DFT results

r2SCAN+rVV10 predicts that Li3MgCd2As3 in I-4m2 has a volume of 20 Å³ per atom. r2SCAN meta-GGA predicts that PbF4 in R3m has a volume of 14 Å³ per atom. When PbF4 (I4/mmm) is measured, the volume is 14.48 Å³/atom (diffraction).